DFT results

Crystal  Space group  Case  Theory  Remark  ω_max(Γ) [1/cm]  experiment
zinc-blende SiGe  F-43m  -  PET-MAD-S 1.6 (machine-learned potential)  without LO-TO splitting  411  Si0.5Ge0.5 (diamond-type random alloy, Fd-3m): highest zone-centre phonon 490 cm⁻¹ (film, 300 K, Raman scattering)
YScInN₃  P3m1, No. 156  -  MACE-MPA-0 (machine-learned potential)  without LO-TO splitting  545  -
ε-InSe  P-6m2  +2% biaxial strain in the (0001) plane  PBE+D3(BJ)  without LO-TO splitting  217  unstrained InSe (P-6m2): highest zone-centre phonon 226 cm⁻¹ (Raman scattering)
BaSbCl  Cc, No. 9  -  PBE  without LO-TO splitting  116  -
ordered TiSi₀.₅Ge₀.₅  C2/m, No. 12  under biaxial strain of +2% in the (001) plane, other dimensions fixed  PBEsol  without LO-TO splitting  323  -
Li₂MgTl  Fm-3m, No. 225  -  PBEsol  without LO-TO splitting  322  -
NbSiC2  P3m1  -  PET-OMAD-S (machine-learned potential)  without LO-TO splitting  781  -
MoSeTe  -  sheet  PET-OMat-S (machine-learned potential)  without LO-TO splitting  317  -
CdCl₂ (cadmium chloride)  R-3m, No. 166  under biaxial strain of +1.5% in the (0001) plane, other dimensions fixed  r2SCAN+D3(BJ)  without LO-TO splitting  227  -
GeC7  P-43m  -  PBE  without LO-TO splitting  1190  -
Ta₃NbC₃Si  Immm, No. 71  -  PET-OMAD-S (machine-learned potential)  without LO-TO splitting  696  -
CdInAlO₄  R3m, No. 160  -  MACE-MPA-0+D3(BJ) (machine-learned potential)  without LO-TO splitting  653  -
2H-tungsten diselenide  P6₃/mmc, No. 194  -  PBE+D3(BJ)  without LO-TO splitting  306  highest zone-centre phonon 310 cm⁻¹ (resonant Raman scattering)
HfPdSi  Pnma, No. 62  at p = 5 GPa  PBE  without LO-TO splitting  366  -
LuNbO₄ (lutetium niobate)  P-4m2, No. 115  -  MACE-MPA-0+D3(BJ) (machine-learned potential)  without LO-TO splitting  647  -
ordered HgSe₀.₇₅Te₀.₂₅  P3m1, No. 156  -  Stillinger-Weber (force field)  without LO-TO splitting  212  -